## MnFeC2O6 in R-3, biaxial ε∥ = -1.5%, (0001) plane
GGA-PBE results
εzz (z normal to the (0001) plane): 1.634 %

## V2Rh3Pd3 in P63/mmc
GGA-PBE results
highest spin moment of any atom: 0.490 Bohr magnetons

## hcp yttrium, ε_[11-20] = -1.5%, uniaxial
DFT-LDA results
DOS near EF (about ±0.2 eV): 1.904 states/eV per atom
average Fermi velocity: 2.588 10⁵ m/s
E(ε) − E(0): 1.336 meV/atom
uniaxial stress (+ tensile, − compressive): -0.988 GPa

## α-quartz germanium dioxide in P3221
GGA-PBEsol results
volume per atom: 13.6 Å³/atom
measured: volume 13.53 Å³/atom (diffraction)

## GeSc2STe3, nanosheet
GGA-PBE results
remark: doubtful
IP: 4.97 eV

## SbTe in Fm-3m
DFT-LDA results
remark: without LO-TO splitting
maximum zone-center phonon frequency (no LO-TO splitting): 124 cm-1

## Ti2TaCo3 in Cm
PET-OMat-S (machine-learned potential) results
remark: without LO-TO splitting
maximum zone-center phonon frequency (no LO-TO splitting): 315 cm-1

## titanium dioxide-II in Pbcn
PBEsol0 results
calculated electronic band gap: 4.93 eV
measured: TiO2 (Pbcn): optical gap 3.18 eV (nanostructure, roughly, taken as an indirect gap, at an unstated temperature, by EELS and diffuse reflectance, on a nanocrystalline powder)

## NaLiO8Cl2 in Amm2, biaxial ε∥ = +1.2%, (100) plane
PET-OMat-S (machine-learned potential) results
volume per atom: 14.0 Å³/atom

## BiRuFe2O6 in R3
HSE03 results
magnetization M: 0.10 μB per atom

## TiSi3O8 in P3
rigid-ion Morse (force field) results
volume per atom: 17.9 Å³/atom

## Sc2YN3 in C2/m
GGA-PBE results
formation energy from the elements: -1.81 eV per atom

## KV2InF10 in Pmma
PBE+U results
volume per atom: 13.9 Å³/atom

## Fe2CoNi in Pmm2, +2.4% [001]/[010] shear strain
GGA-PBE results
DOS near EF (about ±0.4 eV): 1.006 states/eV per atom
near-EF spin polarization: -38.95 %
highest spin moment of any atom: 2.550 Bohr magnetons

## NaCl-type lanthanum antimonide, biaxial ε∥ = +2%, (001) plane
GGA-PBEsol results
remark: doubtful
DOS near EF (about ±0.2 eV): 0.144 states/eV per atom

## Ti4CN3 in C2/m, biaxial ε∥ = +2%, (010) plane
GGA-PBE results
volume per atom: 10.0 Å³/atom

## vanadium disulfide (VS2) in P-3m1
PBE+D3(BJ) results
average Fermi velocity: 3.403 10⁵ m/s
unscreened plasma energy averaged over polarisation directions: 3.940 eV
unscreened plasma energy in the basal plane: 4.420 eV
orientation-averaged ρλ product: 12.14 10⁻¹⁶ Ω m²
in-plane ρ0 × λ (⊥ c): 9.890 10⁻¹⁶ Ω m²

## PtCoB2 in Pmn21
MACE-MPA-0 (machine-learned potential) results
lowest Γ-point phonon frequency excluding acoustic modes (imaginary reported as negative): 70.95 cm-1

## TlTi5S8 in C2/m
PET-OMAD-S (machine-learned potential) results
volume per atom: 17.8 Å³/atom

## CuGa5S8 in P-42m
PET-OMat-S+D3(BJ) (machine-learned potential) results
bulk modulus B0: 51 GPa

## Hf2ZrTi2N5 in R-3m
WC results
calculated electronic band gap: 0.00 eV

## LaLuAl2O6 in P4/mmm
RPBE results
remark: doubtful: it includes the strain energy of another functional's geometry
formation energy from the elements: -2.91 eV per atom

## AlB5N3As3 in C2
PBE+D3(BJ) results
density: 3.049 g/cc
mean nearest-neighbour (NN) spacing: 1.635 Å
cell parameter a: 8.498 Å
unit-cell edge length b: 4.894 Å
c: 9.232 Å
lattice angle β of the conventional cell: 99.36 deg

## SnSi2Ge3 in P3m1, ε_[0001] = +2%, uniaxial
GGA-PBEsol results
cell parameter a: 4.039 Å
c: 10.17 Å
density: 4.540 g/cc
mean nearest-neighbour (NN) spacing: 2.456 Å
shortest Sn–neighbor distance in the first coordination shell: 2.564 Å
maximum first-shell bond length around tin: 2.672 Å

## Co2PdPtCu4 in P4mm, biaxial ε∥ = +1.5%, (001) plane
WC results
DOS near EF (about ±0.2 eV): 0.771 states/eV per atom
near-EF spin polarization: -55.02 %
highest spin moment of any atom: 1.903 Bohr magnetons

## anatase hafnium oxide in I41/amd
DFT-LDA results
total-energy difference E − E_P21/c: 72.97 meV/atom

## In2Au3Sn2 in C2/m
PET-OMat-S (machine-learned potential) results
remark: doubtful: it relaxed to a cell whose proportions differ from the given one's by over 8%
formation energy from the elements: -0.15 eV per atom

## In4Te2SeS in P3m1
PBE+D3(BJ) results
shear modulus (VRH average): 14.00 GPa
Hill Young's modulus EH: 35.97 GPa
elastic stiffness coefficient c11: 57.75 GPa
elastic stiffness coefficient c12: 19.72 GPa
elastic stiffness coefficient c13: 17.16 GPa
elastic stiffness coefficient c33: 35.25 GPa

## O1-nickel dioxide
LDA+U results
volume per atom: 9.0 Å³/atom

## antimony triiodide (SbI3) in P63, ε_[11-20] = -3.6%, uniaxial
rev-vdW-DF2 results
electron effective mass m*: 0.43 m_e

## CdSc2O4 in Fd-3m
GGA-PBEsol results
remark: doubtful
mh* (harmonic average over directions): 0.867 m_e

## Cr3MoO12 in P4mm
PET-OMat-S (machine-learned potential) results
lowest Γ-point phonon frequency excluding acoustic modes (imaginary reported as negative): -277.2 cm-1